Computed values

Compound & Space group & Case & experiment & Method & Remark & Result \\
\hline
BCl & P42/nmc & at 2 GPa & - & HSE06+D3 & - & calculated band gap 3.93 eV \\
CdHgZn$_{2}$S$_{4}$ & P3m1, #156 & - & - & Stillinger-Weber (force field) & - & lowest Γ-point phonon frequency excluding acoustic modes (imaginary reported as negative) 52.92 cm-1 \\
GaAl$_{2}$BN$_{4}$ & I$\bar{4}$, #82 & P = 6 GPa & - & DFT-LDA & - & calculated minimum direct band gap 3.054 eV \\
Ga2Al3N5 & R3m & - & - & r2SCAN meta-GGA & - & lowest Γ-point phonon frequency excluding acoustic modes (imaginary reported as negative) 97.56 cm-1; mean κ$_{lat}$ (T = 300 K) 133.6 W/mK; in-plane (⊥ c) lattice thermal conductivity at 300 K 160.4 W/mK; κ$_{l}$,avg (300 K, no isotope scattering) 143.0 W/mK \\
TaVSn & Imma, #74 & - & - & optPBE-vdW & - & E$_{form}$ 0.20 eV atom⁻¹ \\
Cd$_{2}$Hg$_{5}$Te$_{7}$ & R3m, #160 & - & - & Stillinger-Weber (force field) & - & C44 14.29 GPa; ν$_{VRH}$ 0.333; polycrystalline P-wave velocity 2.922 km s⁻¹; transverse elastic wave velocity in the polycrystal 1.461 km s⁻¹; elastic-constant Debye temperature T$_{D}$ 150.9 K \\
LaYBi$_{2}$ & R$\bar{3}$m, #166 & ε$_{biax}$ = -1% in the (10$\bar{1}$0) plane & - & HSE06 hybrid DFT & - & electronic density of states near the Fermi level (within about 0.2 eV) 0.100 states/eV per atom; total energy per atom referenced to zero strain 2.087 meV/atom; average in-plane stress (tensile positive) -0.982 GPa \\
WRh$_{3}$ & P6$_{3}$/mmc, #194 & - & - & DFT (PBEsol) & - & lowest Γ-point phonon frequency excluding acoustic modes (imaginary reported as negative) 110.6 cm-1 \\
Ca6Bi3IBr2 & C2/m & - & - & r2SCAN meta-GGA & - & average Ca-site bond length (6 nearest neighbors) 3.248 Å \\
HfNb$_{2}$N & P4/nmm, #129 & ε$_{biax}$ = +2% in the (001) plane & - & PET-MAD-S 1.6 (machine-learned potential) & without LO-TO splitting & highest Γ-point phonon frequency 568 cm-1 \\
MnNiO$_{2}$ & Cmmm, #65 & cell parameters taken from MgNiO$_{2}$ & - & DFT (PBEsol) & doubtful & mean distance to the closest neighbouring atom 2.071 Å \\
CsSrBiBr$_{6}$ & P312, #149 & ε$_{biax}$ = +1.6% in the (11$\bar{2}$0) plane & - & HISS & - & calculated minimum direct band gap 4.843 eV \\
GePtO$_{4}$ & P2/m, #10 & - & - & HSE06 hybrid DFT & - & calculated minimum direct band gap 1.694 eV \\
AgAl4 & I4/mmm & - & - & HSE06 hybrid DFT & - & calculated band gap 0.00 eV \\
Hf$_{2}$ZrInC & P4/mmm, #123 & cell parameters taken from Hf$_{2}$TiInC & - & SG4 & - & electronic density of states near the Fermi level (within about 0.2 eV) 0.492 states/eV per atom \\
lithium peroxide (LiO) & P$\bar{6}$2m, #189 & uniaxial [1$\bar{1}$00] strain of +1% & unstrained LiO (P63/mmc): optical gap 3.0 eV (powder, 295 K, UV/Vis diffuse reflectance) & rSCAN & - & calculated minimum direct band gap 3.395 eV \\
Ca2AgCuS4 & C2/m & - & - & PET-OMAD-S (machine-learned potential) & - & E$_{form}$ -1.07 eV atom⁻¹ \\
InGaN2 & R-3m & - & - & PET-OMAD-S (machine-learned potential) & - & average volume per atom 11.0 Å^3/atom \\
rocksalt cadmium(II) oxide & - & ε$_{biax}$ = +1.2% in the (001) plane & - & PET-OMat-S (machine-learned potential) & - & total energy per atom referenced to zero strain 1.820 meV/atom; average in-plane stress (tensile positive) 1.765 GPa \\
Ca$_{3}$NP & P6$_{3}$/mmc, #194 & - & Ca3NP (Pm-3m): volume 21.16 Å³/atom (diffraction) & MACE-MPA-0 (machine-learned potential) & - & average volume per atom 21.7 Å^3/atom \\
AuCu$_{2}$SbS$_{4}$ & I$\bar{4}$2m, #121 & +2% strain along [001], no Poisson relaxation & - & MGGAC & - & electronic density of states near the Fermi level (within about 0.2 eV) 0.052 states/eV per atom \\
Ba4SeTe3 & Pmmm & - & - & r2SCAN meta-GGA & - & ε$_{s}$ 12.6 \\
Mg$_{2}$HfZr$_{7}$Zn$_{2}$ & I4mm, #107 & uniaxial [001] strain of +2% & - & r2SCAN meta-GGA & - & electronic density of states near the Fermi level (within about 0.4 eV) 0.816 states/eV per atom; total energy per atom referenced to zero strain 1.102 meV/atom; uniaxial stress σ (positive in tension) 0.676 GPa \\
CeIr & P6$_{3}$/mmc, #194 & - & - & HSE06 hybrid DFT & - & E$_{form}$ -0.94 eV atom⁻¹ \\
RbK4CuSb2 & R-3m & - & - & DFT (PBEsol) & doubtful & ⟨ε$_{∞}$⟩ 6.767; orientationally averaged refractive index in the long-wavelength limit 2.601 \\
InNiBi & F$\bar{4}$3m, #216 & - & - & BLYP & - & average volume per atom 23.7 Å^3/atom \\
Cs$_{3}$RbBr$_{4}$ & Cmmm, #65 & +3% strain along [001], no Poisson relaxation & - & r2SCAN meta-GGA & - & total energy per atom referenced to zero strain 2.467 meV/atom; uniaxial stress σ (positive in tension) 0.543 GPa \\
Ga$_{5}$AlP$_{2}$As$_{4}$ & R3, #146 & - & - & PBEsol+D3(BJ) & - & E$_{form}$ -0.29 eV atom⁻¹ \\
palladium diphosphide (PdP$_{2}$) & C2/c, #15 & - & - & DFT (PBEsol) & - & elastic-constant Debye temperature T$_{D}$ 432.5 K \\
Ba2MgS2Br2 & I4/mmm & -1% biaxial strain in the (100) plane & - & DFT (PBEsol) & without LO-TO splitting & highest Γ-point phonon frequency 404 cm-1 \\
TiPtAuLi & I-4m2 & - & - & DFT (PBEsol) & - & lowest Γ-point phonon frequency excluding acoustic modes (imaginary reported as negative) 82.19 cm-1 \\
Cu$_{3}$Al & I4/mmm, #139 & - & - & MACE-MPA-0 (machine-learned potential) & - & lowest Γ-point phonon frequency excluding acoustic modes (imaginary reported as negative) 138.9 cm-1 \\